DFT results

Compound & Symmetry & System & Method & Result & experiment \\
\hline
NiPd & Pm-3m & at 1.5 GPa & r²SCAN & magnetization M 0.56 μB/atom & - \\
hexagonal Nd$_{3}$CoGaSe$_{7}$ & P6$_{3}$, #173 & - & PBE & lattice parameter a 10.21 Å; c 6.592 Å & a = 10.23 Å (powder XRD) \\